MgBeZnTe3 [P3m1, No. 156]
functional: PBE0-1/3
computed maximum bandgap in the neighbourhood of the Fermi energy: 4.040 eV
computed occupied-unoccupied gap: 4.040 eV

barium nickelate [P6_3mc, No. 186], cadmium substituting for nickel (CdNi), 1 in 6
functional: SCAN+rVV10
computed maximum bandgap in the neighbourhood of the Fermi energy: 1.671 eV
computed occupied-unoccupied gap: 0.037 eV

BaCaCdSb2 [Cmc2_1, No. 36], mercury substituting for cadmium (HgCd), 1 in 6
functional: optB88-vdW
computed maximum bandgap in the neighbourhood of the Fermi energy: 0.395 eV
computed occupied-unoccupied gap: 0.395 eV

Cu2CdSiS2Te2 [C2]
functional: r²SCAN+D3(BJ)-ATM
computed maximum bandgap in the neighbourhood of the Fermi energy: 0.979 eV
computed occupied-unoccupied gap: 0.979 eV

Na2Mn3Cl8 [R-3m, No. 166], bromine substituting for chlorine (BrCl) (3-fold site), 1 in 16
functional: MN15
computed maximum bandgap in the neighbourhood of the Fermi energy: 6.508 eV
computed occupied-unoccupied gap: 6.508 eV
total magnetization of the cell: 30 μB
largest local magnetic moment (spin contribution): 4.583 μB

zinc-blende InP [F-43m], neutral O interstitial, 32-atom cell
functional: DD-RSH-CAM
computed maximum bandgap in the neighbourhood of the Fermi energy: 1.328 eV
computed occupied-unoccupied gap: 1.328 eV
lab value: undoped InP (cubic (-43m), F-43m): band gap = 1.35 eV

Sr2HfTe4 [Pbam, No. 55], neutral oxygen interstitial (O_i), 28-atom cell
functional: HSE06
computed maximum bandgap in the neighbourhood of the Fermi energy: 1.263 eV
computed occupied-unoccupied gap: 1.263 eV

potassium tetraiodoaurate [P2_1/c, No. 14], neutral missing potassium atom (VK), 24-atom cell
functional: r²SCAN
computed maximum bandgap in the neighbourhood of the Fermi energy: 0.578 eV
computed occupied-unoccupied gap: 0.000 eV

CuRhF6 [R-3, No. 148]
functional: M06-SX
computed maximum bandgap in the neighbourhood of the Fermi energy: 3.314 eV
computed occupied-unoccupied gap: 1.486 eV
largest local magnetic moment (spin contribution): 1.188 μB

CaLaCuSSe2 [Cmcm, No. 63]
functional: HISS+SOC
computed maximum bandgap in the neighbourhood of the Fermi energy: 2.230 eV
computed occupied-unoccupied gap: 2.230 eV

sinoite (disilicon dinitride oxide)
functional: r²SCAN+rVV10
computed maximum bandgap in the neighbourhood of the Fermi energy: 5.577 eV
computed occupied-unoccupied gap: 5.577 eV

Ge11Si [C2], As substituting for Si, 1 in 4
functional: HSE06
computed maximum bandgap in the neighbourhood of the Fermi energy: 0.701 eV
computed occupied-unoccupied gap: 0.000 eV

Al5As2Sb3 [Cm, No. 8], germanium substituting for antimony (GeSb) (site 2 of 2), 1 in 9
functional: optB88-vdW
computed maximum bandgap in the neighbourhood of the Fermi energy: 0.806 eV
computed occupied-unoccupied gap: 0.000 eV

Cd2SnO4 [Pbam]
functional: optPBE-vdW
computed maximum bandgap in the neighbourhood of the Fermi energy: 0.409 eV
computed occupied-unoccupied gap: 0.409 eV

alpha-nickel molybdate, tungsten substituting for molybdenum (WMo) (site 1 of 2), 1 in 4
functional: optB88-vdW
computed maximum bandgap in the neighbourhood of the Fermi energy: 1.096 eV
computed occupied-unoccupied gap: 1.096 eV
lab value: undoped NiMoO4 (C2/m): band gap = 2.0 eV

galena (lead sulfide), magnesium substituting for lead (MgPb), 6.25% Mg
functional: sX-LDA
computed maximum bandgap in the neighbourhood of the Fermi energy: 0.484 eV
computed occupied-unoccupied gap: 0.484 eV
lab value: undoped PbS (Fm-3m): band gap = 0.42 eV (300 K)

CaLu2Po4 [P2/m, No. 10], neutral missing polonium atom (VPo) (5-fold site), 28-atom cell
functional: DD-r²SCANH
computed maximum bandgap in the neighbourhood of the Fermi energy: 0.928 eV
computed occupied-unoccupied gap: 0.928 eV

fergusonite LaNbO4 [C2/c]
functional: HSE06
remark: doubtful: the cell's symmetry or starting geometry may have kept it from a lower structure
computed maximum bandgap in the neighbourhood of the Fermi energy: 5.843 eV
computed occupied-unoccupied gap: 5.843 eV
lab value: band gap = 4.35 eV (monoclinic fergusonite, powder, UV-vis diffuse reflectance)

Li5ReN4 [Pmmn, No. 59]
functional: LDA
computed maximum bandgap in the neighbourhood of the Fermi energy: 2.892 eV
computed occupied-unoccupied gap: 2.892 eV

In3GaAl3N7 [R3m, No. 160]
functional: DSH
computed maximum bandgap in the neighbourhood of the Fermi energy: 1.902 eV
computed occupied-unoccupied gap: 1.902 eV

InGa4N5 [Imm2]
functional: DD-RSH-CAM
computed maximum bandgap in the neighbourhood of the Fermi energy: 2.539 eV
computed occupied-unoccupied gap: 2.539 eV
lab value: In0.20Ga0.80N (alloy, P63mc): band gap = 2.4 eV (film, 298 K, n-type, corrected for Fermi energy using interpolated electron mass, resonant Raman scattering)

Pb3CdSnTe5 [Cm, No. 8], bismuth substituting for lead (BiPb) (site 2 of 3), 1 in 9
functional: HSE06
computed maximum bandgap in the neighbourhood of the Fermi energy: 0.598 eV
computed occupied-unoccupied gap: 0.000 eV

InNbO4 [P2/c], Pt substituting for In, 1 in 8
functional: RS-DDH
computed maximum bandgap in the neighbourhood of the Fermi energy: 2.324 eV
computed occupied-unoccupied gap: 2.324 eV
total magnetization of the cell: 1 μB
largest local magnetic moment (spin contribution): 0.573 μB

Ca3AsP2 [P-62m], Ga substituting for As, 1 in 6
functional: SCAN+rVV10
computed maximum bandgap in the neighbourhood of the Fermi energy: 0.235 eV
computed occupied-unoccupied gap: 0.235 eV

NaAgF4 [I4/mcm, No. 140], neutral antisite sodium on the silver sublattice (NaAg), 24-atom cell
functional: DD-PBE0
computed maximum bandgap in the neighbourhood of the Fermi energy: 4.788 eV

Sr3Sn2O7 [Cmcm, No. 63], hydrogen substituting for oxygen (HO) (site 1 of 4), 1 in 28
functional: HSE06
computed maximum bandgap in the neighbourhood of the Fermi energy: 3.482 eV
computed occupied-unoccupied gap: 0.678 eV
total magnetization of the cell: 1 μB
largest local magnetic moment (spin contribution): 0.100 μB

Sn2Ge3SiN8 [R3m], neutral Sn vacancy (4-fold site), 28-atom cell
functional: PBEsol
remark: doubtful
computed maximum bandgap in the neighbourhood of the Fermi energy: 0.395 eV

orthorhombic Cu3AsS4, antimony substituting for sulfur (SbS) (site 2 of 3), 1 in 16
functional: HSE06
computed maximum bandgap in the neighbourhood of the Fermi energy: 0.391 eV
computed occupied-unoccupied gap: 0.000 eV
lab value: undoped Cu3AsS4 (Pmn21): band gap = 1.24 eV

Mo2Se3Te, neutral antisite selenium on the tellurium sublattice (SeTe) in a sheet, 36-atom cell
functional: HSE06
computed maximum bandgap in the neighbourhood of the Fermi energy: 1.836 eV
computed occupied-unoccupied gap: 1.836 eV

GeAl2O4 [Ama2, No. 40], neutral missing oxygen atom (VO) (site 3 of 3), 42-atom cell
functional: HSE06
computed maximum bandgap in the neighbourhood of the Fermi energy: 3.832 eV
computed occupied-unoccupied gap: 3.832 eV

strontium peroxide [Cmcm, No. 63], bismuth substituting for strontium (BiSr), 1 in 12
functional: AM05
remark: doubtful
computed maximum bandgap in the neighbourhood of the Fermi energy: 0.824 eV

Mg2Cd3S5 [Imm2, No. 44], neutral missing sulfur atom (VS) (next to 3 Cd and 1 Mg), 30-atom cell
functional: OFR2
computed maximum bandgap in the neighbourhood of the Fermi energy: 2.055 eV
computed occupied-unoccupied gap: 2.055 eV